## strontium ruthenium tin oxide (Sr₂RuSnO₆) (I4/m, tetragonal)
PBEsol results
volume per atom: 13 Å³/atom

## Sr-Pt compound SrPt₂ (Fd3̄m, cubic)
PBE results
volume per atom: 20 Å³/atom

## α-quartz SiO2 (P3221), +1.6% biaxial strain in the (0001) plane
PET-OMat-S (machine-learned potential) results
volume per atom: 14 Å³/atom
measured: unstrained SiO2 (P3221): volume 12.54 Å³/atom (diffraction)

## Co₄GeSi₃ (R3, rhombohedral), uniaxially strained by -1% along [112̄0]
PBE results
volume per atom: 11 Å³/atom

## Ni-Pt-Ag-Cu compound NiPtAg₆Cu₈ (Pm, monoclinic), (010)-plane biaxial strain: +2.4%
EAM (force field) results
volume per atom: 15 Å³/atom

## Nb₂Si₃C₅ (R3m, rhombohedral), 2 GPa
PBEsol results
volume per atom: 12 Å³/atom

## InGaSTe (Pm, monoclinic)
PBE results
volume per atom: 31 Å³/atom

## Sn₃CGe₂ (I4̄m2, tetragonal), (001)-plane biaxial strain: +2.25%
MACE-MPA-0 (machine-learned potential) results
volume per atom: 25 Å³/atom

## tin zirconium niobium oxide (Sn₂ZrNbO₆) (Pmm2, orthorhombic)
MACE-MPA-0 (machine-learned potential) results
volume per atom: 15 Å³/atom

## TaMoCo6 (P-6m2)
PBEsol results
volume per atom: 11 Å³/atom

## β-brass (CuZn) (Pm3̄m, cubic), (110)-plane biaxial strain: -3.6%
PBE results
volume per atom: 12 Å³/atom
measured: unstrained CuZn (Pm-3m): volume 12.77 Å³/atom (diffraction)

## potassium lanthanum zirconium oxide (KLaZr₂O₆) (I4̄2m, tetragonal), (001)-plane biaxial strain: -2.4%
SevenNet-l3i5 (machine-learned potential) results
volume per atom: 14 Å³/atom

## Sr₂SbVO₆ (Pm, monoclinic), uniaxially strained by +1% along [100]
SevenNet-l3i5 (machine-learned potential) results
volume per atom: 16 Å³/atom

## NbSSe (R3m, rhombohedral)
GFN1-xTB (tight binding) results
volume per atom: 16 Å³/atom

## Cs₆OBr₄ (R3̄c, rhombohedral), (0001)-plane biaxial strain: -0.8%
PET-OMAD-S (machine-learned potential) results
volume per atom: 41 Å³/atom

## erbium iron silicide (ErFe₂Si₃) (I4/mmm, tetragonal)
PBE results
volume per atom: 15 Å³/atom

## CoNi₃Ge₂Si₂ (Pm, monoclinic), (001)-plane biaxial strain: +1.5%
SevenNet-l3i5 (machine-learned potential) results
volume per atom: 13 Å³/atom

## platinum zinc tin antimonide (Pt₃Zn₃SnSb) (Pmm2, orthorhombic)
PET-MAD-S 1.6 (machine-learned potential) results
remark: doubtful: it relaxed to a cell whose proportions differ from the given one's by over 8%
volume per atom: 17 Å³/atom

## LiSr4Mg (I422), -1.5% biaxial strain in the (100) plane
PBEsol results
volume per atom: 42 Å³/atom

## Pb₄AlRuTa₂O₁₂ (I4/mmm, tetragonal)
MACE-MPA-0 (machine-learned potential) results
volume per atom: 13 Å³/atom

## PbFe2SnO6 (P4/mmm), at 1.5 GPa
SevenNet-l3i5 (machine-learned potential) results
volume per atom: 12 Å³/atom

## CoIrGeSi (Pmm2, orthorhombic)
PBE results
volume per atom: 13 Å³/atom

## GeSi3 (Imm2), +1% biaxial strain in the (010) plane
LDA results
volume per atom: 21 Å³/atom

## Au-Cu-Sn compound Au₂CuSn₃ (P6₃/mcm, hexagonal), (0001)-plane biaxial strain: +3%
PBE results
volume per atom: 24 Å³/atom